First-principles data

triclinic MgGa₂TiO₆ [#2] by DFT-r2SCAN -> volume 10.9 Å³ per atom
rhombohedral MgW₂MoN₆ [#160] by DFT-r2SCAN -> volume 9.6 Å³ per atom
tetragonal Nb₂V₅CrBeB₄ [#124] by DFT-r2SCAN -> volume 11.0 Å³ per atom
orthorhombic LaMnNi₂ [#63] by DFT-r2SCAN -> volume 18.1 Å³ per atom
orthorhombic In₂C [#28], spin polarization neglected by DFT-r2SCAN -> volume 21.8 Å³ per atom
trigonal GdAlO₂ [#147] by DFT-r2SCAN -> volume 12.7 Å³ per atom
NiAs-type CoSb by r2SCAN+rVV10 -> volume 16.5 Å³ per atom [experimental value: volume = 17.03 Å³/atom (diffraction)]
trigonal Ga₂SiTe₅ [#164] by r2SCAN+rVV10 -> volume 29.8 Å³ per atom